First-principles data

Task: estimate the DD-r2SCANH with spin-orbit coupling result for tetragonal Sr2PbSe3 (I4/mmm).
Answer: calculated electronic band gap 1.57 eV

Task: estimate the r2SCAN+rVV10 result for tetragonal Pb2GeI2Cl4 (I4/mmm).
Answer: calculated electronic band gap 2.76 eV

Task: estimate the r2SCAN+rVV10 result for tetragonal CsAlTiO4 (I-4).
Answer: calculated electronic band gap 4.92 eV

Task: estimate the DFT-HSE06 result for monoclinic BiSbCl2 (C2/m).
Answer: calculated electronic band gap 0.89 eV

Task: estimate the DFT-r2SCAN result for cubic Co2ZnSi (Fm-3m).
Answer: calculated electronic band gap 0.00 eV

Q: What does DFT-HSE06 give for BiSbS2I2 (Pmc21)?
A: The calculated electronic band gap is 2.30 eV.

Q: What does DFT-HSE06 give for trigonal KAg3S2 (P-3m1)?
A: The calculated electronic band gap is 2.79 eV.

Task: estimate the DFT-r2SCAN result for orthorhombic SmTiTaO6 (Pna2_1) (remark: 4f levels left out).
Answer: calculated electronic band gap 3.64 eV

Q: What does G0W0 with spin-orbit coupling give for rhombohedral KBiO2 (R-3m)?
A: The calculated electronic band gap is 1.74 eV.

Q: What does DFT-HSE06 give for rhombohedral TlInI2 (R-3m)?
A: The calculated electronic band gap is 2.04 eV.

Task: estimate the DD-RSH-CAM with spin-orbit coupling result for triclinic BaP2O6 (P1).
Answer: calculated electronic band gap 10.02 eV

Q: What does DFT-r2SCAN give for Zr2Se3 (C2/m)?
A: The calculated electronic band gap is 0.00 eV.

Q: What does DFT-r2SCAN give for hexagonal ordered Mg0.125Zn0.875 (P-6m2)?
A: The calculated electronic band gap is 0.00 eV.

Q: What does DFT-r2SCAN give for cubic LiPd2Cu (Fm-3m)?
A: The calculated electronic band gap is 0.00 eV.

Task: estimate the rev-vdW-DF2 result for triclinic Hg2P2Se6 (P-1).
Answer: calculated electronic band gap 0.75 eV

Q: What does DFT-HSE06 give for RbTl2BSe3 (P21)?
A: The calculated electronic band gap is 2.42 eV.

Task: estimate the DFT-HSE06 result for zircon-type LuPO4 (I4_1/amd).
Answer: calculated electronic band gap 8.10 eV
Experimentally, it has an optical gap of 8.6 eV (host exciton creation energy).

Q: What does DFT-HSE06 give for tetragonal LiInSnTe4 (I-4)?
A: The calculated electronic band gap is 1.06 eV.

Task: estimate the DD-RSH-CAM with spin-orbit coupling result for tetragonal CuInCl4 (I-4).
Answer: calculated electronic band gap 5.04 eV

Q: What does DD-r2SCANH with spin-orbit coupling give for Lu2In4O9 (P-3c1)?
A: The calculated electronic band gap is 4.71 eV.

Task: estimate the DFT-HSE06 result for cubic HfMo2O8 (P2_13).
Answer: calculated electronic band gap 5.00 eV

Task: estimate the DD-r2SCANH with spin-orbit coupling result for orthorhombic PbI2 (Pnnm).
Answer: calculated electronic band gap 2.33 eV
Experimentally, PbI2 (hexagonal, P-3m1) has a band gap of 2.3 eV (300 K, direct).

Task: estimate the DFT-HSE06 result for orthorhombic Cs2PtTe2 (Immm).
Answer: calculated electronic band gap 1.77 eV

Q: What does DFT-r2SCAN give for rhombohedral InTiS2 (R-3m)?
A: The calculated electronic band gap is 0.00 eV.